Computed values

crystal  symmetry  case  functional  remark  result  expt.
ordered Mg<sub>0.25</sub>Cd<sub>0.25</sub>Hg<sub>0.5</sub>Te  P-42m  substitutional Ga impurity at the Cd site (Ga<sub>Cd</sub>), on 1 of 4 sublattice sites  DFT (PBEsol)  -  substitution energy 0.85 eV  -
MgTiIrPt  I-4m2  -  r2SCAN meta-GGA  -  formation energy -0.89 eV/atom  -
Ba<sub>3</sub>Pd<sub>7</sub>In<sub>2</sub>  C2/m  (100) facet, 14.0 Å slab  AM05  -  density of states within about 0.2 eV of the Fermi level 0.488 states/eV per atom  -
Ba<sub>2</sub>LaAu  P4mm  (110) facet, 13.8 Å slab  HSE06 hybrid DFT  -  work function 2.33 eV  -
Pt<sub>3</sub>NiAl<sub>5</sub>  P3m1  neutral Ni interstitial (Ni<sub>i</sub>), 36 atoms per supercell  MGGAC  -  density of states within about 0.4 eV of the Fermi level 0.504 states/eV per atom  -
CaIrGaSn  Cmc2<sub>1</sub>  -  HSEsol+SOC  -  calculated band gap 0.00 eV  -
In4GaP4Sb  Imm2  (100) surface, 4.2 Å film  r2SCAN meta-GGA  -  mean distance to the nearest neighbour 2.466 Å; distance between the film's outermost nuclei 4.678 Å; shortest distance between two atoms 2.283 Å  -
Ru<sub>2</sub>Co<sub>3</sub>Ni<sub>2</sub>  Cm  -  r2SCAN meta-GGA  doubtful  lowest optical phonon at the zone centre (negative if imaginary) 130.6 cm⁻¹  -
In4BiTe3  I4/mmm  neutral Te-on-Bi antisite, 32-atom cell  r2SCAN meta-GGA  -  mean outward shift of the defect site's first shell of neighbours 0.021 Å; largest shift of a host atom 0.070 Å  -
C14 Mg<sub>2</sub>Er  -  -  HSE06 hybrid DFT  -  magnetic moment 1.14 μB/atom  -
Nb<sub>2</sub>MoGa<sub>2</sub>  P4/mbm  (101) facet, 7.8 Å slab  DFT (PBEsol)  -  calculated band gap 0.00 eV  -
Nb4ZnSi  P4/mcc  neutral Si vacancy, 24-atom cell, from the pure elements  r2SCAN meta-GGA  -  formation energy 3.78 eV  -
rutile-type silicon(IV) oxide  -  -  LMBJ  -  calculated widest gap near the Fermi level 7.143 eV; calculated gap between filled and empty levels 7.143 eV  optical gap = 8.75 eV (single crystal, 290 K, optical absorption threshold)
ordered Sn<sub>0.1</sub>Ge<sub>0.8</sub>Si<sub>0.1</sub>  R3m  substitutional In impurity at the Ge site (In<sub>Ge</sub>) (site 4 of 8), on 1 of 24 sublattice sites  r2SCAN meta-GGA  -  density of states within about 0.4 eV of the Fermi level 0.118 states/eV per atom  -
CsSnSe<sub>3</sub>  P-1  (100) facet, 5.9 Å slab  PET-OMAD-S (machine-learned potential)  -  surface energy 0.14 J/m2  -
Sr2NiZn2P3  P63/mmc  Zr substituting for Sr, 1 in 12  DFT-LDA  doubtful  net spin moment of the cell 0.001 μB; largest spin moment on one atom 0.001 μB  -